{"formula": "PbZrO3", "sg": "Amm2", "xc": "HSE", "computed minimum direct band gap [eV]": 3.98}
{"formula": "MgGeAs2", "sg": "I-42d, No. 122", "xc": "HSE", "computed minimum direct band gap [eV]": 1.57, "computed band gap including spin-orbit coupling [eV]": 1.51}
{"formula": "barium praseodymium osmium oxide Ba2PrOsO6", "sg": "C2/m, No. 12", "xc": "HSE", "remark": "4f levels left out", "computed minimum direct band gap [eV]": 2.22, "computed band gap including spin-orbit coupling [eV]": 1.97}
{"formula": "zinc-blende GeSi", "sg": "F-43m", "xc": "HSE", "computed minimum direct band gap [eV]": 2.62, "computed band gap including spin-orbit coupling [eV]": 1.02, "experiment": "Si0.5Ge0.5 (alloy, amorphous): optical gap 1.45 eV (film, hydrogenated a-Si,Ge:H, about 50 at.% Ge, glow discharge, Tauc plot)"}
{"formula": "3R-AgFeO2", "xc": "r2SCAN+U", "computed minimum direct band gap [eV]": 1.83, "experiment": "optical gap 1.82 eV (3-layer polytype, powder, diffuse reflectance)"}
{"formula": "ordered InSe0.75S0.25", "sg": "Cm, No. 8", "xc": "HSE", "computed minimum direct band gap [eV]": 1.29}
{"formula": "HoPO4", "sg": "I4_1/amd, No. 141", "xc": "HSE", "remark": "4f levels left out", "computed minimum direct band gap [eV]": 8.12}
{"formula": "yttrium zinc sulfide Y2ZnS4", "sg": "Pnma, No. 62", "xc": "HSE", "computed minimum direct band gap [eV]": 3.38}
{"formula": "3R β-CuSCN", "sg": "R3m, No. 160", "xc": "HSE", "computed minimum direct band gap [eV]": 3.80, "experiment": "CuSCN (rhombohedral beta-CuSCN, R3m): smallest direct gap 3.84 eV (film, UV-vis absorption)"}
{"formula": "Sr3(BO3)2", "sg": "R-3c, No. 167", "xc": "HSE", "computed minimum direct band gap [eV]": 6.31}
{"formula": "CsErO2", "sg": "P63/mmc", "xc": "HSE", "remark": "4f levels left out", "computed minimum direct band gap [eV]": 4.47, "computed band gap including spin-orbit coupling [eV]": 4.15}
{"formula": "Ruddlesden–Popper Ba3Zr2O7", "xc": "HSE", "computed minimum direct band gap [eV]": 4.85, "computed band gap including spin-orbit coupling [eV]": 4.68}
{"formula": "La2Sn2O7", "sg": "P-1", "xc": "HSE", "computed minimum direct band gap [eV]": 3.93, "computed band gap including spin-orbit coupling [eV]": 3.81, "experiment": "La2Sn2O7 (cubic, Fd-3m): optical gap 3.93 eV (hydrothermal powder, 13 nm crystallites, from absorption edge, UV-vis diffuse reflectance)"}
{"formula": "La2N2S", "sg": "C2/c, No. 15", "xc": "HSE", "computed minimum direct band gap [eV]": 1.38}
{"formula": "CuBSeS", "sg": "Cc, No. 9", "xc": "HSE", "computed minimum direct band gap [eV]": 2.36}
{"formula": "AgAlSeS", "sg": "I2_12_12_1, No. 24", "xc": "HSE06+D3", "computed minimum direct band gap [eV]": 2.85, "calculated density [g/cm³]": 4.64, "energy relative to competing phases [meV atom⁻¹]": 8}
{"formula": "Mg2GeS4", "sg": "Pnma, No. 62", "xc": "HSE", "computed minimum direct band gap [eV]": 3.59}
{"formula": "bismuth magnesium telluride Bi2MgTe4", "sg": "R-3m, No. 166", "xc": "HSE", "computed minimum direct band gap [eV]": 0.99}
{"formula": "ordered BeSnAs0.5P1.5", "sg": "C2, No. 5", "xc": "HSE", "computed minimum direct band gap [eV]": 1.59}
{"formula": "nickel chromium sulfide NiCr2S4", "sg": "C2/m, No. 12", "xc": "HSE", "computed minimum direct band gap [eV]": 1.65}
{"formula": "lead aluminum oxide PbAl2O4", "sg": "Ama2, No. 40", "xc": "HSE", "computed minimum direct band gap [eV]": 5.26, "computed band gap including spin-orbit coupling [eV]": 5.00}
{"formula": "AlSiCN", "sg": "Pmn2_1, No. 31", "xc": "HSE", "computed minimum direct band gap [eV]": 4.79}
{"formula": "magnesium molybdenum oxide Mg4Mo2O9", "sg": "C2/c, No. 15", "xc": "HSEsol", "computed minimum direct band gap [eV]": 1.81, "computed band gap including spin-orbit coupling [eV]": 1.74, "calculated density [g/cm³]": 4.62, "energy relative to competing phases [meV atom⁻¹]": 51}
{"formula": "Cd2ZnSe2S", "sg": "Cm, No. 8", "xc": "HSE", "computed minimum direct band gap [eV]": 1.87, "computed band gap including spin-orbit coupling [eV]": 1.78}